CdP<sub>2</sub>Rb<sub>2</sub>Zn (P-6m2) / HSE06 / heat of formation: -0.39 eV/atom
LaO<sub>3</sub>Y (P-6m2) / r2SCAN / cell volume per atom: 20.7 Å³ per atom
YInAl2N4 (I-4), +4.5% biaxial strain in the (001) plane / r2SCAN / calculated bandgap energy: 2.01 eV
AuNiO2 (P63/mmc) / HSE06 / heat of formation: -0.68 eV/atom
Mg4NiRh (Cmmm) / PBEsol (remark: without LO-TO splitting) / highest-frequency Γ mode without LO–TO splitting: 313 1/cm
rhombohedral Al<sub>4</sub>C<sub>3</sub>, sheared by +1.8% between the [0001] and [11-20] axes / PBEsol0 / lowest optical phonon frequency at Γ (imaginary shown as negative): 175.4 1/cm
rhombohedral KNbO<sub>3</sub> / r2SCAN (remark: without LO-TO splitting) / highest-frequency Γ mode without LO–TO splitting: 591 1/cm [experiment: highest zone-centre phonon 600 cm⁻¹ (A1(TO) frequency)]
NiGa2Se4 (P-42m) / PBEsol / density ρ: 5.455 g/cm3 / mean NN distance: 2.354 Å / unit-cell edge length a: 5.331 Å / length of lattice vector c: 5.505 Å / average Ni-site bond length (4 nearest neighbors): 2.326 Å
Ba<sub>4</sub>Bi<sub>4</sub>InTl<sub>3</sub> (Cm) / r2SCAN / hole effective mass m<sub>h</sub>* harmonically averaged over directions: 0.432 m0
Al<sub>3</sub>PSb<sub>2</sub> (I-4m2), (110) plane strained biaxially by +0.5% / r²SCANh / calculated bandgap energy: 1.60 eV
Al<sub>2</sub>GaInP<sub>4</sub> (Cm), (001) plane strained biaxially by -3% / PBEsol / lowest optical phonon frequency at Γ (imaginary shown as negative): 56.63 1/cm / orientationally averaged electronic relative permittivity ε<sub>r</sub>,∞: 9.455 / directionally averaged long-wavelength refractive index: 3.075
Pt<sub>2</sub>SSe (P-4m2), [110] axis strained uniaxially by -1% / HSE06 / unit-cell edge length a: 3.588 Å / length of lattice vector c: 6.221 Å / density ρ: 10.39 g/cm3 / mean NN distance: 2.355 Å / smallest first-neighbour distance of sulfur: 2.335 Å / longest S–neighbour distance in the first coordination sphere: 2.335 Å
HfN<sub>3</sub>RuV (Imm2) / PET-OMat-S (machine-learned potential) (remark: doubtful: the cell is unstable against strain in DFT) / VRH shear modulus G: 51.12 GPa / isotropic Young's modulus in the Voigt–Reuss–Hill (VRH) scheme: 143.1 GPa / Poisson's ratio (Voigt–Reuss–Hill average): 0.400 / speed of sound (longitudinal, polycrystalline): 5.662 km/s / speed of sound (shear waves, polycrystal): 2.312 km/s / Debye temperature from elastic constants: 352.7 K
PTe (I4/mmm) / HSE06 / D(E) averaged from about 0.2 eV below to about 0.2 eV above E<sub>F</sub>: 0.291 states/eV per atom / average Fermi velocity: 12.46 10⁵ m/s
In<sub>2</sub>La<sub>2</sub>Se<sub>3</sub>Te (Pm) / vdW-DF2 / heat of formation: -1.35 eV/atom
GaOZr<sub>2</sub> (Cm) / HSE06 / D(E) averaged from about 0.4 eV below to about 0.4 eV above E<sub>F</sub>: 0.537 states/eV per atom